According to evGW0@r2SCAN, Ba₃O₉Y₄ [#148] (keeping the Ba₃In₄O₉ lattice) has a calculated smallest direct gap of 5.411 eV. When unstrained Ba3O9Y4 (R3) is measured, the band gap is 5.59 eV (powder, diffuse reflectance).

At the HSE06 level, Al2B3N5 [R3m] (at 20 GPa) shows a calculated smallest direct gap of 5.043 eV.

According to HSE06, AgGaI4 [I-4] has a calculated smallest direct gap of 3.446 eV.

At the PBEsol0 level, GeSiC2 [R3m] shows a calculated smallest direct gap of 3.568 eV.

At the HSE06+D3(BJ) level, S₄SnTi [#156] shows a calculated smallest direct gap of 1.409 eV.

At the HSE06 level, zinc-blende BP [F-43m] shows a calculated smallest direct gap of 4.346 eV. Experimentally, BP (F-43m) has a smallest direct gap of 4.25 eV (film, photo- and electroreflectance).

According to HSE06, FK₂O₃Sb [#107] has a calculated smallest direct gap of 3.278 eV.

According to M06-SX, ordered Cs₀.₅Rb₀.₅LiSe [#99] (keeping the CsKLi₂Se₂ lattice) has a calculated smallest direct gap of 3.471 eV.

At the optB86b-vdW level, ordered AlAs₀.₈Sb₀.₂ [#160] shows a calculated smallest direct gap of 0.799 eV.

According to HSE12, AgCuSe₄SiZn [#82] (+1% (100) biaxial strain) has a calculated smallest direct gap of 1.787 eV, an energy relative to the unstrained cell of 0.978 meV/atom and a mean in-plane stress, positive in tension of 0.681 GPa.

According to MS1, OSSr₂ [#166] has a calculated smallest direct gap of 3.468 eV.

According to SCAN, 2H-SiC [P63mc] (-0.8% uniaxial strain along [1-100]) has a calculated smallest direct gap of 4.495 eV. In experiments on unstrained SiC (cubic, F-43m), the smallest direct gap is 6.0 eV (300 K).

According to HISS, Li₂Na₂O₄Pt [#12] has a calculated smallest direct gap of 4.350 eV.

At the WC level, zinc germanium dinitride [#166] (keeping the ZnSiN₂ lattice) shows a calculated smallest direct gap of 1.485 eV. In experiments on unstrained ZnGeN2 (Pna21), the band gap is 3.2 eV.

According to HSE12s, Cd₂MgO₃SZn [#6] (uniaxially strained by +1.6% along [010]) has a calculated smallest direct gap of 2.010 eV, an energy relative to the unstrained cell of 1.128 meV/atom and a uniaxial stress, positive in tension of 1.439 GPa.

At the HISS+SOC level, MgAu2SnTe4 [I-4] shows a calculated smallest direct gap of 0.445 eV and a hole mass (harmonic mean over directions) of 0.114 m_e.

According to LDA, marcasite iron disulphide (at p = 8 GPa) has a calculated smallest direct gap of 1.174 eV.

According to HLE16, AlAsHNa [#186] (at p = 3 GPa) has a calculated smallest direct gap of 2.973 eV.

According to HSE06, chalcopyrite copper indium ditelluride (-1% (110) biaxial strain) has a calculated smallest direct gap of 1.034 eV, an energy relative to the unstrained cell of 1.723 meV/atom and a mean in-plane stress, positive in tension of -0.902 GPa. Experiment gives CuInTe2 (chalcopyrite, I-42d) a band gap of 0.94 eV (single crystal, 1.1e+17 carriers per cm³, 300 K, p-type, as-grown with slight In excess, optical absorption).

At the HISS level, ordered Cd₀.₇₅Zn₀.₂₅Se₀.₇₅Te₀.₂₅ [#6] shows a calculated smallest direct gap of 1.962 eV.

According to LDA, ScCu2GaO4 [P-3m1] (at 12 GPa) has a calculated smallest direct gap of 1.909 eV.

At the GW (G0W0 from HSE06) level, HfSeH2 [R3m] (-0.75% biaxial strain in the (0001) plane) shows a calculated smallest direct gap of 1.660 eV.

According to HSE06, ordered Sn₀.₂₅Si₀.₇₅ [#59] (-0.75% (010) biaxial strain) has a calculated smallest direct gap of 0.932 eV, an energy relative to the unstrained cell of 1.457 meV/atom and a mean in-plane stress, positive in tension of -1.344 GPa.

According to r2SCAN-L, ordered In₀.₂₅Ga₀.₅Al₀.₂₅P [#111] has a calculated smallest direct gap of 1.651 eV.